Computed values

At the r2SCAN+D3(BJ) level, a neutral W-site vacancy (next to 3 S and 3 Se) in trigonal W2S3Se (P-3m1) (36-atom cell, from the pure elements) shows a formation energy of 5.51 eV.
At the r²SCAN level, an Al dopant on a Ti site (site 1 of 2) in tetragonal Ti5SiN8 (I-4) (1 in 10) shows a net spin moment of the cell of 0.952 μB and a largest spin moment on one atom of 0.063 μB.
According to PBE+D3(BJ), Ga substituting for Sn in ZrSnSe4 (P2/m) (under -3% of biaxial strain in the (100) plane ({0001} on the underlying hexagonal axes), 1 in 4) has a substitution energy of 0.19 eV.
According to GGA-PBEsol, a neutral Ge vacancy in ilmenite-type MnGeO3 (R-3) (40-atom cell) has a mean outward shift of the defect site's first shell of neighbours of 0.227 Å and a largest shift of a host atom of 0.426 Å.
At the revPBE+D3(BJ) level, a neutral Se antisite on the Ga site (site 1 of 2) in gamma-GaSe (under +2% of biaxial strain in the (0001) plane, 28-atom cell) shows a calculated widest gap near the Fermi level of 0.574 eV and a calculated gap between filled and empty levels of 0.000 eV. Measurements on undoped GaSe (R3m) find a band gap of 2.1 eV (Photoluminescence).
According to GLLB-SC, beta-PbO (Pbcm) has a calculated smallest direct gap of 4.086 eV. When PbO (P4/nmm) is measured, the smallest direct gap is 2.84 eV (300 K, optical absorption).
According to GGA-PBEsol, the (110) surface of zinc-blende SiGe (F-43m) (5.9 Å film, hydrogen-capped) has an ionization energy of 4.67 eV.
According to PBE+D3(BJ), a Br dopant on a Se site (site 2 of 4) in orthorhombic WHf3Se8 (Pmm2) (1 in 16) has a density of states within about 0.4 eV of the Fermi level of 0.503 states/eV per atom.
According to GFN1-xTB (tight binding), tetragonal HfGeSi4N8 (I-4) (remark: doubtful) has a hole mass (harmonic mean over directions) of 6.502 m_e.
At the r2SCAN+rVV10 level, trigonal HfTe2 (P-3m1) shows a density of states within about 0.4 eV of the Fermi level of 0.220 states/eV per atom.
At the GGA-PBE level, a (11-20)-oriented slab of InGaNAs (about 7 Å thick (on the ordered crystal's own axes)) shows an ionization energy of 4.59 eV.
According to r²SCAN, the (110) tetragonal Nb4TiN5 surface (I4/mmm) (4.4 Å film) has a work function of 2.90 eV.